First-principles data

[PET-OMat-S (machine-learned potential)] Ir2PtNiSi4 (Pm), -1% biaxial strain in the (001) plane: volume = 14 Å3/atom
[r2SCAN+rVV10] NbPt₃S₆Se₂ (No. 10) (remark: doubtful: it includes the strain energy of another functional's geometry): formation energy from the elements = -0.6 eV/atom
[PET-OMAD-S (machine-learned potential)] ordered Si₁.₅Ge₀.₅C (No. 119), -1.5% (001) biaxial strain: elastic strain energy = 4.028 meV/atom, mean in-plane stress σ∥ (positive = tensile) = -3.342 GPa
[PBEsol] cubic CdS (No. 216): incompressibility = 63 GPa; vs measured: CdS (wurtzite, P63mc): bulk modulus 62 GPa (298 K)
[Tersoff (force field)] wurtzite Si₀.₅Ge₀.₅, +2.4% (101̄0) biaxial strain: lowest optical-branch frequency at the BZ center (negative for an imaginary mode) = 126.7 1/cm
[SevenNet-l3i5 (machine-learned potential)] TaSi₃C₂Ge₂ (No. 6): formation energy from the elements = 0.1 eV/atom
[MACE-MPA-0 (machine-learned potential)] Zr₂InS₃ (No. 164), under an applied pressure of 1 GPa: volume = 21 Å3/atom
[optB88-vdW] L12 NiPt₃ (No. 221) (remark: without LO-TO splitting): highest Γ-point phonon frequency = 215 1/cm
[WC] rhombohedral GeTe: volume = 27 Å3/atom; vs measured: GeTe (Fm-3m): volume 27.27 Å³/atom (diffraction)
[PBEsol] Ba3LaAs2 (Immm): formation energy from the elements = -0.9 eV/atom
[r2SCAN] B2 NiAl (No. 221), under an applied pressure of 4 GPa: volume = 11 Å3/atom; vs measured: NiAl (Pm-3m) at ambient pressure: volume 11.96 Å³/atom (diffraction)
[SevenNet-0 (machine-learned potential)] Na3TaNb2O9 (Cm) (remark: doubtful): lowest optical-branch frequency at the BZ center (negative for an imaginary mode) = 87.92 1/cm
[PBEsol] MoTaTe4 (P-6m2), +2% biaxial strain in the (0001) plane, other dimensions held: density of states within about 0.2 eV of the Fermi energy = 0.531 states/eV per atom
[r2SCAN] WCrO6 (P4/mmm), -2% biaxial strain in the (001) plane: computed Eg = 0.0 eV
[r2SCAN] TiRuTe (F-43m), +3% biaxial strain in the (111) plane: volume = 20 Å3/atom
[PBEsol] NaLaTi2O6 (P4/mmm), +2.25% shear strain between [110] and [001]: elastic strain energy = 1.548 meV/atom, τ_shear = 1.908 GPa
[rSCAN] Cd₃S₂Se (No. 156): formation energy from the elements = -0.8 eV/atom
[MACE-MPA-0 (machine-learned potential)] Ti₃V₂Ge₃ (No. 193), uniaxially strained by +1.6% along [0001], zero transverse strain: elastic strain energy = 3.738 meV/atom, σ (uniaxial, tension positive) = 4.776 GPa
[PW91] Cu2CdSnO4 (P-3m1), -0.75% biaxial strain in the (0001) plane: net magnetic moment μ = 0.0 μ_B/atom
[HSE03] BiSbO4 (Cmmm), on the lattice of BiVO4: computed minimum vertical band gap = 2.933 eV
[PET-OMAD-S+D3(BJ) (machine-learned potential)] Ga₂AlAs₃ (No. 156): volume = 22 Å3/atom
[revPBE+D3(BJ)] α-HgS, -3% (0001) biaxial strain: lowest optical-branch frequency at the BZ center (negative for an imaginary mode) = 35.61 1/cm
[LDA] ordered SnS₁.₇₅Se₀.₂₅ (No. 160) (remark: doubtful): directionally averaged hole effective mass (harmonic mean) = 0.749 m_0
[PBE+U] CsCoAlF₆ (No. 74): unit cell dimension a = 7.170 angstrom, cell length b = 7.360 angstrom, lattice constant c = 10.35 angstrom